GW (G₀W₀@PBE) gives MoWS2Se2 (space group P3m1) ((0001) in-plane biaxial strain of -4.5%, no out-of-plane cell relaxation) a calculated band gap of 1.15 eV. When MoWS2Se2 (alloy, P63/mmc) is measured, the optical gap is 1.74 eV (nanostructure, UV-Vis absorbance).

optB88-vdW predicts that AgLiTa2O6 (space group R3) has a calculated band gap of 2.21 eV.

mBJ predicts that ScLaCdO4 (space group I4mm) has a calculated band gap of 1.83 eV.

RPBE gives GaNi2BaSi (space group I4mm) a calculated band gap of 0.00 eV.

DFT-r2SCAN gives a free-standing 2D crystal of PbO a calculated band gap of 3.11 eV.

TPSS gives Ba2SnZrO6 (space group P4/mmm) a calculated band gap of 2.50 eV. In experiments on BaZr0.5Sn0.5O3 (alloy, Pm-3m), the band gap is 4.2 eV (UV-vis diffuse reflectance at room temperature).

optB86b-vdW predicts that SnGe (space group C2/m) (ε_biax = +0.75% in the (001) plane) has a calculated band gap of 0.00 eV.

DFT (LDA) gives C49 HfSi2 a calculated band gap of 0.00 eV. Experimentally, it has a band gap of 0 eV (metallic, no gap).

DFT-PBE predicts that GaInN2 (space group P3m1) (ε_biax = +0.75% in the (0001) plane) has a calculated band gap of 0.47 eV. In the lab, In0.5Ga0.5N (alloy, wurtzite, P63mc) shows a band gap of 1.75 eV (film, 295 K, optical absorption).

PBE+D3(BJ) gives TaHf2S3Se3 (space group P3m1) a calculated band gap of 0.00 eV.

vdW-DF-C09 predicts that Nb2SrLi2O7 (space group I4/mmm) (ε_biax = +3% in the (001) plane) has a calculated band gap of 1.49 eV.

PBE0 predicts that rutile FeF2 has a calculated band gap of 4.49 eV.

DFT-PBEsol predicts that PtTi3Si4 (space group Pm) (-3% strain applied along the [001] axis) has a calculated band gap of 0.00 eV.

PW91 predicts that AuCsF2 (space group R-3m) has a calculated band gap of 0.38 eV.

DFT-HSE06 gives wurtzite InN a calculated band gap of 0.57 eV. In the lab, it shows a band gap of 0.69 eV.

DFT-HSE06 predicts that Sr2ZrTiO6 (space group Amm2) has a calculated band gap of 4.40 eV.

GW (G₀W₀@PBE) predicts that AlSc2N3 (space group Immm) has a calculated band gap of 1.54 eV.

DFT-PBEsol gives TaNb3AsP3 (space group Pmm2) (+1.5% uniaxial strain along [100], other dimensions held) a calculated band gap of 0.00 eV.

HSE06@PBE predicts that Al3Ga5N8 (space group Cm) (Cm-type order, 58% pairs of dissimilar atoms) has a calculated band gap of 3.82 eV.

vdW-DF-cx predicts that CoCu (space group I41/amd) has a calculated band gap of 0.00 eV.

DFT-PBEsol gives Sn2ZrNbO8 (space group P-4m2) a calculated band gap of 0.00 eV.

DFT-PBEsol predicts that VFeSb (space group F-43m) has a calculated band gap of 0.32 eV.

DFT-PBE predicts that Al5CuPt2 (space group Pm) ((010) in-plane biaxial strain of +3%, no out-of-plane cell relaxation) has a calculated band gap of 0.00 eV.

DFT-PBEsol predicts that Al2RuCo (space group P4/mmm) (at 6 GPa) has a calculated band gap of 0.00 eV.